DFT results

When RbRhPb3 intermetallic (P6_3/mmc, #194) is calculated with r2SCAN+rVV10, the cell volume per atom is 29 Å³/atom. We ran r2SCAN+rVV10 on YAuTe2 (Pmn21) and found that its cell volume per atom is 29 Å³/atom. We ran r2SCAN+rVV10 on KMn2AsS (I4mm, #107) and found that its cell volume per atom is 22 Å³/atom. When AgBiSnSe3 (silver bismuth tin selenide) (P3m1, #156) is calculated with r2SCAN+rVV10, the cell volume per atom is 25 Å³/atom. When CrMoBr6 (chromium molybdenum bromide) (P4_2/m, #84) is calculated with r2SCAN+U+rVV10, the cell volume per atom is 30 Å³/atom. When TlCuPt2O4 (thallium copper platinum oxide) (C2/m, #12) is calculated with r2SCAN+rVV10, the cell volume per atom is 14 Å³/atom. We ran DFT (r2SCAN) on LaMn3V4O12 (lanthanum manganese vanadium oxide) (Im-3, #204) and found that its cell volume per atom is 10 Å³/atom. We ran r2SCAN+rVV10 on Hg2AuTe2Cl (C2, #5) and found that its cell volume per atom is 34 Å³/atom. We ran DFT (r2SCAN) on Na2GeWO6 (R-3, #148) and found that its cell volume per atom is 11 Å³/atom. When BiOF (P4/nmm) is measured, the volume is 14.66 Å³/atom (diffraction). We ran hybrid DFT (HSE06) on BiOF (I4/m, #87) and found that its cell volume per atom is 20 Å³/atom. In experiments on SnSe (Fm-3m), the volume is 27.27 Å³/atom (diffraction). We ran DFT (PBE) on rock-salt SnSe and found that its cell volume per atom is 28 Å³/atom. We ran r2SCAN+U on CoAsO4 (Cmcm, #63) and found that its cell volume per atom is 11 Å³/atom. When BaZn2SnSb (P4/nmm) is calculated with DFT (r2SCAN), the cell volume per atom is 26 Å³/atom. We ran DFT (r2SCAN) on KIr4As2 (potassium iridium arsenide) (Cmmm, #65) and found that its cell volume per atom is 20 Å³/atom. We ran hybrid DFT (HSE06) on Sr2Ge3O8 (R-3m, #166) and found that its cell volume per atom is 13 Å³/atom. Measurements on Li2BeF4 (R-3) find a volume of 10.82 Å³/atom (diffraction). We ran hybrid DFT (HSE06) on Li2BeF4 (lithium beryllium fluoride) (Fd-3m, #227) and found that its cell volume per atom is 8 Å³/atom. When NbVCN (R3m, #160) is calculated with DFT (r2SCAN), the cell volume per atom is 10 Å³/atom. When Au2CdSn7 (R3m) is calculated with DFT (r2SCAN), the cell volume per atom is 30 Å³/atom. We ran hybrid DFT (HSE06) on CsCu3S2 (cesium copper sulfide) (P-3m1, #164) and found that its cell volume per atom is 29 Å³/atom. We ran DFT (r2SCAN) on SrAcCo2O6 (strontium actinium cobalt oxide) (I-4m2, #119) and found that its cell volume per atom is 11 Å³/atom. We ran r2SCAN+U on MgNi2O5 (magnesium nickel oxide) (P-1, #2) and found that its cell volume per atom is 10 Å³/atom. We ran r2SCAN+U on Li2NiCoO4 (P2/m) and found that its cell volume per atom is 8 Å³/atom. When Mn2RhPt intermetallic (I4/mmm, #139) is calculated with DFT (r2SCAN), the cell volume per atom is 14 Å³/atom. When BaSrCoWO6 (F-43m) is calculated with r2SCAN+U, the cell volume per atom is 13 Å³/atom. When Hg2In4Bi3 intermetallic (R-3m, #166) is calculated with DFT (r2SCAN), the cell volume per atom is 28 Å³/atom. We ran DFT (PBE) on LaAuSi (lanthanum gold silicide) (I4_1md, #109) and found that its cell volume per atom is 24 Å³/atom. We ran DFT (r2SCAN) on NaLiCr2S4 (sodium lithium chromium sulfide) (Imma, #74) and found that its cell volume per atom is 17 Å³/atom. As measured, DyTaO4 (P2/c) has a volume of 12.36 Å³/atom (diffraction). We ran hybrid DFT (HSE06) on DyTaO4 (C2/c) and found that its cell volume per atom is 12 Å³/atom. We ran DFT (r2SCAN) on Ti2Ru4ZnAl intermetallic (P4/mmm, #123) and found that its cell volume per atom is 14 Å³/atom. We ran r2SCAN+U on Li5Fe3O8 (Cmm2) and found that its cell volume per atom is 11 Å³/atom. When Pd2OF2 (C2/c, #15) is calculated with DFT (r2SCAN), the cell volume per atom is 13 Å³/atom. Measurements on Hg2Ni2OF6 (Fd-3m) find a volume of 12.51 Å³/atom (diffraction). When Hg2Ni2OF6 (Fd-3m) is calculated with r2SCAN+U, the cell volume per atom is 13 Å³/atom.